Simulation summary

Within DFT-PBEsol, ScAlN2 (I41/amd) is found to have a crystal density of 4.191 g/cc, an average nearest-neighbor distance of 2.037 Å, a cell length a of 4.355 Å, a unit-cell parameter c of 8.352 Å and an avg. NN distance at the Al site (6 neighbors) of 2.116 Å.
Within PET-MAD-S 1.6 (machine-learned potential), CsRbF2 (R-3m) is found to have a K0 of 27 GPa.
Within rev-vdW-DF2, ZrSSe (P-3m1) is found to have a cell volume per atom of 23.7 Å^3/atom.
Within PET-OMAD-S (machine-learned potential), Sn2Ge3SiN8 (Cm) (+1.5% biaxial strain in the (001) plane) (remark: without LO-TO splitting) is found to have a highest optical phonon frequency at Γ of 836 cm⁻¹.
Experiment gives unstrained LaTa3O9 (Pnma) a volume of 12.11 Å³/atom (diffraction). Within SevenNet-0 (machine-learned potential), LaTa3O9 (C2/m) (-1% uniaxial strain along [010]) is found to have a cell volume per atom of 14.4 Å^3/atom.
Within DFT-PBE, Sr2TiSnO6 (I4/m) (+3% uniaxial strain along [110], other dimensions held) is found to have a strain energy of 8.446 meV atom⁻¹ and an applied uniaxial stress (σ > 0 for tension) of 6.986 GPa.
Within DFT-PBE, TaBiS5 (Pm) is found to have a cell volume per atom of 30.4 Å^3/atom.
CoNiO4 (R-3m) (-4.5% uniaxial strain along [11-20], other dimensions held) was studied in PBE+D3(BJ), where its total magnetic moment per atom equals 0.17 Bohr magnetons per atom.
Within r2SCAN+rVV10, LaYCu2Sb4 (P4mm) is found to have a density of states within about 0.2 eV of the Fermi energy of 0.282 states/eV per atom.
KLiH2S2 (P-4m2) was studied in DFT-PBEsol, where its me* equals 0.47 m_0.
GaAlN2 (P3m1) (-1% biaxial strain in the (0001) plane) was studied in DFT-PBEsol, where its me* equals 0.24 m_0.
HfSiC2 (P3m1) (P3m1 order with 38% unlike pairs) was studied in MACE-MPA-0 (machine-learned potential), where its cell volume per atom equals 13.3 Å^3/atom.
MnFe2PdNi8 (P4mm) was studied in DFT-PBE, where its cell length a equals 3.606 Å, its unit-cell parameter c equals 10.73 Å, its crystal density equals 8.836 g/cc, its average nearest-neighbor distance equals 2.513 Å, its shortest bond length from Pd to its first coordination sphere equals 2.550 Å and its distance from Pd to its farthest first-shell neighbor equals 2.596 Å.
In experiments on Cs2AgSbCl6 (Fm-3m), the highest zone-centre phonon is 288 cm⁻¹ (powder, Raman). double perovskite Cs2AgSbCl6 (Fm-3m) was studied in DFT-PBE (remark: without LO-TO splitting), where its highest optical phonon frequency at Γ equals 252 cm⁻¹.
GeSc2Te4 (I-4m2) was studied in DFT-PBE, where its crystal density equals 5.465 g/cc, its average nearest-neighbor distance equals 2.911 Å, its cell length a equals 5.905 Å, its unit-cell parameter c equals 11.73 Å and its avg. NN distance at the Sc site (6 neighbors) equals 2.936 Å.
ScGaN2 (P-4m2) (+4.5% uniaxial strain along [100]) was studied in GLLB-SC, where its me* equals 0.29 m_0.